{"formula": "Sn4AsF4Cl", "sg": "Cm, #8", "case": "+3% biaxial strain in the (010) plane", "xc": "rev-vdW-DF2", "theoretical band gap [eV]": 0.56}
{"formula": "tungsten ruthenium carbide WRuC", "sg": "R3m, #160", "xc": "WC", "density of states within about 0.2 eV of the Fermi level [states/eV per atom]": 0.611, "mean Fermi velocity [10⁵ m/s]": 3.394}
{"formula": "Ga2AlB2N5", "sg": "Imm2, #44", "case": "-1.2% biaxial strain in the (001) plane", "xc": "rVV10", "lattice constant a [Å]": 2.895, "lattice constant b [Å]": 14.44, "lattice constant c [Å]": 4.290, "density [g/cm³]": 4.778, "mean distance to the nearest neighbour [Å]": 1.699, "shortest distance from Ga to its first shell of neighbours [Å]": 1.922}
{"formula": "ordered Mg0.625Cd0.375S", "sg": "P222, #16", "xc": "PET-MAD-S 1.6 (machine-learned potential)", "bulk modulus [GPa]": 60}
{"formula": "beta-cristobalite SiO2", "sg": "Fd-3m, #227", "xc": "Tersoff (force field)", "lowest optical phonon at the zone centre (negative if imaginary) [cm⁻¹]": -265.3}
{"formula": "scandium sulfide ScS", "sg": "Fm-3m, #225", "case": "on the lattice of LaS", "xc": "DFT (PBE)", "density of states within about 0.2 eV of the Fermi level [states/eV per atom]": 1.009, "mean Fermi velocity [10⁵ m/s]": 4.213, "shear modulus (Hill average) [GPa]": 7.47, "Young's modulus (Hill average) [GPa]": 17.39, "elastic constant C11 [GPa]": 10.61, "elastic constant C12 [GPa]": 7.61}
{"formula": "indium gallium aluminum phosphide InGaAlP3", "sg": "P63mc, #186", "xc": "DFT (r2SCAN)", "electron effective mass [electron masses]": 0.32}
{"formula": "Nb4As3P", "sg": "P1", "case": "P1 order with 50% unlike pairs", "xc": "DFT (PBEsol)", "volume [Å³ per atom]": 16.7}
{"formula": "vacancy-ordered double perovskite Cs2TeCl6", "case": "-1.5% uniaxial strain along [110]", "xc": "revPBE", "remark": "doubtful", "electron effective mass [electron masses]": 0.66}
{"formula": "ordered Ba0.5Sr0.5Hf0.5Zr0.5O3", "sg": "Pmmm, #47", "xc": "DFT (PBEsol)", "electron effective mass [electron masses]": 0.47}
{"formula": "sulvanite-type Cu3TaSe4", "sg": "P-43m, #215", "xc": "DFT (PBEsol)", "static dielectric constant": 7.8}
{"formula": "In7P4As3", "sg": "Cm, #8", "xc": "PBE0@PBE", "theoretical smallest direct gap [eV]": 1.471}
{"formula": "barium strontium iridium oxide BaSrIrO4", "sg": "I4mm, #107", "case": "+2.4% biaxial strain in the (001) plane", "xc": "DFT (PBEsol)", "density of states within about 0.2 eV of the Fermi level [states/eV per atom]": 0.591, "energy relative to the unstrained cell [meV/atom]": 15.34, "mean in-plane stress, positive in tension [GPa]": 6.807}
{"formula": "Cd6S3Se2Te", "sg": "Cm", "case": "-0.8% uniaxial strain along [010]", "xc": "PET-MAD-S 1.6+D3(BJ) (machine-learned potential)", "volume [Å³ per atom]": 27.4}
{"formula": "HfNiGe", "sg": "F-43m", "case": "-1% biaxial strain in the (001) plane", "xc": "hybrid DFT (HSE06)", "theoretical smallest direct gap [eV]": 1.614}
{"formula": "tantalum niobium phosphide TaNb2P3", "sg": "Immm, #71", "xc": "MACE-MPA-0 (machine-learned potential)", "volume [Å³ per atom]": 15.1}
{"formula": "zinc blende CdTe", "xc": "PBE+D3(BJ)", "volume [Å³ per atom]": 34.6, "observed": "volume 34.01 Å³/atom (diffraction)"}
{"formula": "Co-Al compound CoAl", "sg": "Cm, #8", "xc": "rev-vdW-DF2", "volume [Å³ per atom]": 11.9}
{"formula": "Mn2PCl", "sg": "P-6m2, #187", "xc": "PBE+rVV10L", "magnetic moment [μB per atom]": 0.00}
{"formula": "ordered MgGe0.5Si0.5N2", "sg": "Pc, #7", "xc": "PET-MAD-S 1.6+D3(BJ) (machine-learned potential)", "volume [Å³ per atom]": 11.1}
{"formula": "CsBa2PI2", "sg": "P-6m2", "case": "on the lattice of CsBa2PBr2", "xc": "PBE0", "theoretical band gap [eV]": 2.37}
{"formula": "titanium chromium nitride Ti2CrN3", "sg": "Immm, #71", "case": "+0.8% biaxial strain in the (001) plane", "xc": "DFT (PBEsol)", "longest distance from Cr to its first shell of neighbours [Å]": 2.105, "strain normal to the (001) plane [%]": -0.579}
{"formula": "CuPt-ordered In2AsSb", "sg": "R3m", "case": "+1.5% biaxial strain in the (10-10) plane", "xc": "DFT (PBEsol)", "volume [Å³ per atom]": 32.0}
{"formula": "ordered Ga0.5Al0.5As", "sg": "Cm, #8", "xc": "DFT (PBEsol)", "theoretical band gap [eV]": 0.94}